Simulation summary

At the rev-vdW-DF2 level, orthorhombic SiCN₂H₅BrCl₂ (space group No. 25) (at 1.5 GPa) shows a lattice constant a of 5.345 Å, a lattice constant b of 5.664 Å, a lattice constant c of 5.568 Å, a density of 2.206 g/cm³, a mean distance to the nearest neighbour of 1.501 Å and a shortest distance from C to its first shell of neighbours of 1.091 Å.

At the LAK level, HfSnO4 (space group R-3m) shows a volume of 11.0 Å³ per atom.

At the GFN1-xTB (tight binding) level, dhcp Pd (space group P63/mmc) (+1% biaxial strain in the (0001) plane) shows an energy relative to the unstrained cell of 1.703 meV/atom and a mean in-plane stress, positive in tension of 0.862 GPa.

At the hybrid DFT (HSE06) level, a sheet of PTeAsSe2 (remark: doubtful: the step to a band edge, which was taken from another method's bands, may not hold here) shows a calculated band gap of 0.42 eV.

According to PBE+rVV10L, trigonal WReSe₂Te₂ (space group No. 156) has an energy of formation of -0.09 eV per atom.

At the DFT (r2SCAN) level, rhombohedral NaBe₂BO₃F₂ (space group No. 155) (at 5 GPa) shows a calculated smallest direct gap of 7.835 eV.

According to DFT (LDA), rhombohedral ordered AlSe₀.₅S₀.₅ (space group No. 160) has a volume of 22.4 Å³ per atom.

According to MACE-MPA-0 (machine-learned potential), IrCo2 (space group P-3m1) (+2.4% uniaxial strain along [0001], other dimensions held) (remark: not the ground state) has an energy relative to the unstrained cell of 9.238 meV/atom and a uniaxial stress, positive in tension of 9.552 GPa.

According to DFT-PBEsol, monoclinic ordered W₀.₅Mo₀.₅Si₂ (space group No. 3) (-0.8% biaxial strain in the (010) plane) has a longest distance from Si to its first shell of neighbours of 2.677 Å and a strain normal to the (010) plane of 0.407 %.

At the WC level, Sr2ZrVO6 (space group P4/mmm) (+3% biaxial strain in the (001) plane) (remark: doubtful: it includes the strain energy of another functional's geometry) shows an energy relative to the unstrained cell of 42.40 meV/atom.

At the MACE-MPA-0 (machine-learned potential) level, cubic SbO (space group No. 221) shows a longitudinal speed of sound in a polycrystal of 4.853 km/s, a transverse speed of sound in a polycrystal of 2.053 km/s and an elastic Debye temperature of 268.6 K.

At the DFT-PBE level, orthorhombic LuGaPb (space group No. 74) shows an energy of formation of -0.16 eV per atom.

According to DFT (LDA), rhombohedral MgHf (space group No. 166) has a density of states within about 0.2 eV of the Fermi level of 0.563 states/eV per atom and a mean Fermi velocity of 4.150 10⁵ m/s.

At the r²SCAN+SOC level, rock-salt YBi shows a bulk modulus of 59 GPa.

According to GW (G0W0 from PBE), SnGeO4 (space group Cmmm) (+1% biaxial strain in the (001) plane, other dimensions held) has a calculated smallest direct gap of 2.352 eV.

According to DFT-PBE, tetragonal HgSnSeTe (space group No. 123) has a density of states within about 0.2 eV of the Fermi level of 0.381 states/eV per atom and a mean Fermi velocity of 6.312 10⁵ m/s.

At the Tersoff (force field) level, 4H-SiC (+0.5% biaxial strain in the (10-10) plane) shows an energy relative to the unstrained cell of 0.898 meV/atom and a mean in-plane stress, positive in tension of 2.826 GPa.

When ZrO2 (P21/c) is measured, the volume is 11.88 Å³/atom (diffraction). According to RPBE, rutile-type ZrO2 (space group P42/mnm) has a volume of 13.3 Å³ per atom.

According to HSE06@PBE, monoclinic Al₃PAs₂ (space group No. 9) has a calculated band gap of 2.17 eV.

When AlSb (F-43m) is measured, the electron mass is 0.29 m_e (conductivity, X minima). According to DFT-PBEsol, AlSb (remark: doubtful: the k-points may have missed a band edge, or a crossing of bands) has a mean electron mass of 0.34 electron masses.

When unstrained NaNbO3 (Pbcm) is measured, the smallest direct gap is 4.45 eV (295 K, spectroscopic ellipsometry). At the GW (G0W0 from PBE) level, rhombohedral NaNbO₃ (space group No. 160) (+1.5% biaxial strain in the (0001) plane, other dimensions held) shows a calculated smallest direct gap of 5.077 eV.

As measured, MoSi2 (I4/mmm) has a bulk modulus of 193.5 GPa (tetragonal, sample density 6.041 g/cm3, about 97% dense). According to DFT-PBE, C11b MoSi₂ has a bulk modulus of 205 GPa.

According to DFT-PBEsol, monoclinic TlInN₂ (space group No. 8) has a shortest distance from N to its first shell of neighbours of 2.147 Å and a longest distance from N to its first shell of neighbours of 2.245 Å.

At the LDA (VWN) level, monoclinic ordered Ta₁.₅Nb₀.₅TiC₃ (space group No. 5) (at 20 GPa) shows a density of states within about 0.4 eV of the Fermi level of 0.298 states/eV per atom.